First-principles data

BLYP+D3 gives ordered Cd0.75Mg0.25S0.5Te0.5 [Pmm2, #25] (-1.6% isotropic strain within the (100) plane) a hole mass (harmonic mean over directions) of 0.282 m_e, an energy relative to the unstrained cell of 2.960 meV/atom and a mean in-plane stress, positive in tension of -0.969 GPa.
PBEsol predicts that AlFeCu2O4 [P-3m1, #164] has a density of states within about 0.4 eV of the Fermi level of 0.337 states/eV per atom, a spin polarisation near the Fermi level of -91.98 % and a largest spin moment on one atom of 0.993 μB.
PBEsol gives Al7P2AsSb4 [R3m] (remark: doubtful) an electron effective mass of 0.20 electron masses.
HSE06 gives VGaO4 [Cmcm, #63] (uniaxial [100] strain of +0.75%) a lattice constant a of 5.610 Å, a lattice constant b of 8.206 Å, a lattice constant c of 6.048 Å, a density of 4.406 g/cm³, a mean distance to the nearest neighbour of 1.742 Å and a shortest distance from O to its first shell of neighbours of 1.640 Å.
SevenNet-0 (machine-learned potential) predicts that Cu3Pd8 [C2/m, #12] has a formation energy of -0.06 eV per atom.
r2SCAN gives KNa2PO4 [I-42m] a volume of 13.8 Å³ per atom.
r2SCAN+SOC predicts that Ti10Zn8InGa [I4/mmm] has a density of states within about 0.4 eV of the Fermi level of 0.923 states/eV per atom.
r2SCAN+rVV10 gives C4Cl3CoO4Pb [R3, #146] a formation energy of -0.79 eV per atom.
PBEsol predicts that Ru (uniaxial [11-20] strain of -1.5%) has a volume of 13.2 Å³ per atom. As measured, unstrained Ru (P63/mmc) has a volume of 13.57 Å³/atom (diffraction).
HSE06 gives Ba2LaTaO6 [R-3] (+1.5% uniaxial strain along [1-100], other dimensions held) a calculated smallest direct gap of 5.169 eV, an energy relative to the unstrained cell of 1.786 meV/atom and a uniaxial stress, positive in tension of 2.903 GPa.
PET-OMat-S (machine-learned potential) predicts that rhombohedral MoLu6O12 [R-3, #148] has a bulk modulus of 153 GPa.
PBEsol predicts that Fe3Au8 [C2/m] (spins ferromagnetic) has a spin polarisation near the Fermi level of -66.65 % and a largest spin moment on one atom of 3.143 μB.
PBEsol gives BaSeCl [C2/m, #12] (at the lattice parameters of BaSCl) an electron effective mass of 0.98 electron masses.
LDA predicts that NiFeY2Ge4 [Amm2, #38] (remark: doubtful: it includes the strain energy of another functional's geometry) has a formation energy of -0.72 eV per atom.
Vashishta (force field) predicts that SiO2 [P2_1, #4] (sheared by +1.5% between the [100] and [010] axes) has an energy relative to the unstrained cell of 0.134 meV/atom and a shear stress of 0.206 GPa.
r2SCAN-L gives ordered Cu2HgSi0.5Ge0.5S2Se2 [P1, #1] a calculated smallest direct gap of 0.172 eV.